First-principles data

With MACE-MPA-0 (machine-learned potential), we obtain for hexagonal diamond tin (P6<sub>3</sub>/mmc, #194) ((0001) biaxial strain, ε = -1.5%) a lowest zone-center optical phonon frequency (negative if imaginary) of 32.81 cm-1.
Calculations on LaIrAs (I41md) (-2% biaxial strain in the (100) plane) with PET-MAD-S 1.6 (machine-learned potential) yield a lowest zone-center optical phonon frequency (negative if imaginary) of 24.64 cm-1.
With MACE-MPA-0 (machine-learned potential), we obtain for W<sub>2</sub>GeSi<sub>3</sub> (C2, #5) an E<sub>form</sub> of -0.2 eV per atom.
With PBEsol on HSE06 bands+SOC, we obtain for ZnYPO (P4/nmm, #129) an isotropically averaged hole mobility (T = 300 K) of 32.39 cm2/V·s, a basal-plane hole mobility at 300 K of 42.32 cm2/V·s and a hole mobility parallel to c at T = 300 K of 12.52 cm2/V·s.
Calculations on 3C-silver ((110) biaxial strain, ε = +0.75%) with HSE06 yield a density of states N(E) averaged over approximately E<sub>F</sub> ± 0.2 eV of 0.234 states/eV per atom and a mean Fermi velocity ⟨v<sub>F</sub>⟩ of 16.18 10⁵ m/s.
With PBEsol, we obtain for PbFCl-type lanthanum fluoride selenide (P4/nmm, #129) (remark: doubtful) an average ε<sub>∞</sub> of 6.633 and a mean long-wavelength refractive index of 2.575.
With r2SCAN+SOC, we obtain for AgPdSrBa (Amm2, #38) ((001) biaxial strain, ε = -1%) a density of states N(E) averaged over approximately E<sub>F</sub> ± 0.2 eV of 0.484 states/eV per atom, a mean Fermi velocity ⟨v<sub>F</sub>⟩ of 5.236 10⁵ m/s, a strain energy of 1.051 meV per atom and an average in-plane stress (tensile positive) of -0.536 GPa.
Calculations on IrCuMg4 (P4/mmm) with r2SCAN+rVV10 yield a density of states N(E) averaged over approximately E<sub>F</sub> ± 0.2 eV of 0.326 states/eV per atom.
With optB88-vdW, we obtain for Cu2Ga3 (P-3m1) (+2.25% uniaxial strain along [0001]) (remark: without LO-TO splitting) a maximum zone-center phonon frequency (no LO-TO splitting) of 213 cm-1.
Calculations on cesium hexafluoroiodate(V) (R-3, #148) ((10-10) biaxial strain, ε = +2%) with r2SCAN yield a lowest zone-center optical phonon frequency (negative if imaginary) of -85.90 cm-1, an average ε<sub>∞</sub> of 2.288 and a mean long-wavelength refractive index of 1.513.
Calculations on CdMgSi<sub>2</sub>Sb<sub>4</sub> (I-4, #82) with Hartree-Fock yield a G<sub>Hill</sub> of 33.05 GPa, an aggregate Young's modulus Y (VRH) of 81.90 GPa, a c<sub>11</sub> of 86.32 GPa, a c<sub>12</sub> of 34.00 GPa, a c<sub>13</sub> of 38.22 GPa and a c<sub>33</sub> of 77.16 GPa.
With PET-OMAD-S (machine-learned potential), we obtain for SrBaNa<sub>2</sub>As<sub>2</sub> (P-4m2, #115) an average volume per atom of 32 Å³/atom.
With MACE-MPA-0 (machine-learned potential), we obtain for YLuPdZnO6 (R3) a bulk elastic modulus of 115 GPa.
When unstrained HgMoO4 (C2/c) is measured, the volume is 13.58 Å³/atom (diffraction). With r2SCAN+SOC, we obtain for HgMoO4 (C2/c) (+2.4% biaxial strain in the (100) plane) an average volume per atom of 14 Å³/atom.
Calculations on InY<sub>2</sub>Si (Amm2, #38) with optB88-vdW (remark: doubtful) yield a mean Fermi velocity ⟨v<sub>F</sub>⟩ of 3.257 10⁵ m/s.
Calculations on HgPb<sub>5</sub>Se<sub>3</sub>Te<sub>3</sub> (P3m1, #156) with PBEsol yield an average electron effective mass of 0.16 m0.
Calculations on Ac2SeSTe (P3m1) with HSE06 yield a ρ<sub>calc</sub> of 6.661 g cm⁻³, an average nearest-neighbor distance of 3.098 Å, an average distance from S to its 4 nearest neighbors of 3.002 Å and an average distance from Se to its 4 nearest neighbors of 3.001 Å.
Calculations on NiCaC (P4<sub>2</sub>/mmc, #131) (in the unit cell of CaNiN) with WC yield a density of states N(E) averaged over approximately E<sub>F</sub> ± 0.2 eV of 0.403 states/eV per atom and a max. atomic spin moment m<sub>s</sub> of 0.000 μB.
Calculations on Zn<sub>2</sub>SnTl<sub>2</sub>Te<sub>4</sub> (C2/m, #12) with PET-MAD-S 1.6 (machine-learned potential) yield a G<sub>Hill</sub> of 11.46 GPa, an aggregate Young's modulus Y (VRH) of 29.29 GPa, a Voigt-Reuss-Hill Poisson ratio ν<sub>VRH</sub> of 0.278, a longitudinal sound velocity v<sub>l</sub> (polycrystalline) of 2.355 km/s, a speed of sound (shear waves, polycrystal) of 1.307 km/s and a Debye temperature derived from elastic moduli of 136.3 K.
With r2SCAN, we obtain for gallium monoxide (Immm, #71) ((001) biaxial strain, ε = +3%) a calculated minimum direct energy gap of 1.871 eV.
With SOGGA, we obtain for Ba2Ca4SeS5 (C2/m) an average volume per atom of 26 Å³/atom.
Calculations on In<sub>3</sub>Cd<sub>3</sub>P<sub>3</sub>Se<sub>2</sub>S (Cm, #8) (external pressure of 0.5 GPa) with HSE06 yield a calculated minimum direct energy gap of 1.460 eV.
Calculations on InCu<sub>2</sub>Ba<sub>2</sub> (Immm, #71) with rev-vdW-DF2 yield a density of states N(E) averaged over approximately E<sub>F</sub> ± 0.2 eV of 0.681 states/eV per atom.
Calculations on Al<sub>3</sub>CoTi<sub>2</sub> (R-3m, #166) (external pressure of 4 GPa) with EAM (force field) (remark: doubtful: it relaxed to a cell whose proportions differ from the given one's by over 8%; without LO-TO splitting) yield a maximum zone-center phonon frequency (no LO-TO splitting) of 462 cm-1.